Simulation summary

Formula; Symmetry; Functional; Result; experiment
ordered Sn0.5Ge0.5O2; Cmmm; DD-r2SCANH with spin-orbit coupling; smallest vertical gap relative to the band gap E_g, both from DD-r2SCANH 0.00 eV; -
rock-salt SrO; -; vdW-DF-cx; formation energy -2.90 eV per atom; formation enthalpy = -592 kJ/mol (298 K, Kubaschewski thermochemical tables)
ThCuSe; P4/nmm; r2SCAN; "D_calc 9.05 g/cm3; energy above the lowest-energy combination of other phases 248 meV atom⁻¹; cohesive energy 5.05 eV per atom; Fermi-level density of states 0.69 per eV per atom"; -
(111)-oriented AlPtSi surface; F-43m; RPA, on RPBE's structures; E_ads(H) from the RPA -0.47 eV; -